DFT results

We ran PBEsol on YTaO4 (Pmn21) and found that its volume is 12.5 Å³ per atom. As measured, YTaO4 (P2/c) has a volume of 12.22 Å³/atom (diffraction).